{"compound": "CuAs₂O₄ (copper(II) metaarsenite)", "space_group": "#135", "method": "r2SCAN meta-GGA", "saturation magnetization [T]": 0.11, "lab value": "saturation moment per atom = 0.15 μB (tetragonal trippkeite (schafarzikite type), 1.85 K, SQUID magnetization)"}
{"compound": "Ca₆ZnSi₂", "space_group": "#71", "method": "r2SCAN meta-GGA", "saturation magnetization [T]": 0.047, "spin polarisation at the Fermi level [%]": 46}
{"compound": "C₂₀H₃₂Cl₂CuN₄O₁₂", "space_group": "#2", "method": "r2SCAN+rVV10", "saturation magnetization [T]": 0.018}
{"compound": "RbK₃U₂Te₆", "space_group": "#12", "method": "r2SCAN+rVV10", "saturation magnetization [T]": 0.10, "spin polarisation at the Fermi level [%]": 100}
{"compound": "MoMnRhSi", "space_group": "#216", "method": "r2SCAN meta-GGA", "saturation magnetization [T]": 0.45, "spin polarisation at the Fermi level [%]": 76}
{"compound": "La₃Mn₄AmO₁₂", "space_group": "#6", "method": "r2SCAN+U", "saturation magnetization [T]": 0.48, "spin polarisation at the Fermi level [%]": 77}
{"compound": "CrCoAs₂", "space_group": "#164", "method": "r2SCAN meta-GGA", "saturation magnetization [T]": 0.64, "spin polarisation at the Fermi level [%]": 59}
{"compound": "Pb₂VO(AsO₄)₂", "space_group": "#14", "method": "r2SCAN+U", "saturation magnetization [T]": 0.062}
{"compound": "Sc₄CoAu₃", "space_group": "#123", "method": "r2SCAN meta-GGA", "saturation magnetization [T]": 0.059, "spin polarisation at the Fermi level [%]": 18}
{"compound": "Pd₁₂Pt₆Sn", "space_group": "#148", "method": "r2SCAN meta-GGA", "saturation magnetization [T]": 0.15, "spin polarisation at the Fermi level [%]": -20}
{"compound": "Bi₂₅MnO₄₀", "space_group": "#5", "method": "r2SCAN+U", "saturation magnetization [T]": 0.021}
{"compound": "Ni₃RuPt₁₂", "space_group": "#123", "method": "r2SCAN meta-GGA", "saturation magnetization [T]": 0.42, "spin polarisation at the Fermi level [%]": -32}